First-principles data

Compound; Symmetry; System; Theory; Remark; Calculated band gap [eV]; expt.
cubic perovskite PbSnO3; Pm-3m; -; PBE0; -; 3.3; PbSnO3 (Fd-3m): band gap = 2.8 eV (powder, UV-vis diffuse reflectance)
Cd₂SeTe; R3m; -; HSE06+D4+SOC; -; 0.7; -
MoPtS₄; P-6m2; -; DFT-PBE; -; 0.0; -
δ-WN; P-6m2; -2.25% biaxial strain in the (0001) plane; DFT (LDA); -; 0.0; -
NiAl₂; Fm-3m; lattice fixed to that of Al₂Cu; WC; -; 0.0; -
InLuLi₂; Fm-3m; -; r2SCAN+rVV10; -; 0.0; -
ZnCdO₂; P3m1; biaxially strained by -1% in the (0001) plane; PBEsol0; -; 2.0; -
SnZrSr₂O₆; P4/mmm; at 6 GPa; PBE0@PBE; -; 6.6; -
CsRbPbCl6; F-43m; -; PBE0@PBE; -; 3.2; -
wolframite-type TaScO₄; P2/c; -; DFT-PBE; -; 4.0; -
Hf3ZrO8; P-4m2; -; HSE03; -; 5.7; -
Rb5NaSe3; P-62m; -; DFT-r2SCAN; -; 1.5; -
Zn₃MgO₄; Amm2; ε_[001] = +0.75%, uniaxial; DFT-PBEsol; -; 1.2; Zn3MgO4 (alloy, P63mc): band gap = 3.83 eV (film, optical absorption)
Pd3Pt3GeSi2; P-6; -; DFT-PBEsol; -; 0.0; -
Al₂GaInSb₄; Cm; -; RPBE; -; 0.6; -
AlGa₂InSb₄; R3m; ε_[11-20] = -2%, uniaxial; DFT (LDA); -; 0.0; -
Li2Be2GeS; P4mm; -; RPBE; -; 0.5; -
HfTiPb₂O₆; P4mm; -; DFT-r2SCAN; -; 2.0; -
InGaN2; P3m1; +1% biaxial strain in the (10-10) plane; HSE06@PBE; -; 1.2; In0.5Ga0.5N (alloy, wurtzite, P63mc): band gap = 1.75 eV (film, 295 K, optical absorption)
InS; P6₃/mmc; P63/mmc symmetry prior to optimization; rev-vdW-DF2; -; 0.7; InS (β, orthorhombic, Pnnm): band gap = 2.07 eV (indirect)
Cd₃Mg₂O₅; Imm2; -; r2SCAN+rVV10; -; 1.1; -
NbBiTe₄; P-6m2; -; SCAN; -; 0.0; -
RuGa; Pnma; -; DFT-PBE; -; 0.0; -
FeAlBi₂O₆; Cm; lattice fixed to that of Bi₂RuFeO₆; revTPSS; -; 0.0; -
SnGeTe₂; Pmn2₁; biaxially strained by -0.75% in the (010) plane; rVV10; doubtful: the gap is so narrow that the bands may be crossed or inverted; 0.1; -
FeSi-type CoSi; -; ε_[001] = +2%, uniaxial; DFT-PBEsol; -; 0.0; -
WHfO₄; I-4m2; lattice fixed to that of HfTiO₄; DFT-PBE; -; 0.0; -
Zn₂SSe; P3m1; biaxially strained by +2.4% in the (0001) plane; HSE06@PBE; -; 2.5; -
tetragonal HfO₂; -; at 12 GPa; HSE06@PBE; -; 6.4; HfO2 (phase not stated) at ambient pressure: band gap = 5.8 eV (approximate value)
Ti₃ZrO₈; Cm; -; GFN1-xTB (tight binding); -; 2.0; -
NiCoSi₄; P4/mmm; (001) in-plane biaxial strain of +3%, no out-of-plane cell relaxation; DFT-PBE; -; 0.0; -
Ni₂PBr; P-4m2; -; DFT-HSE06; -; 0.9; -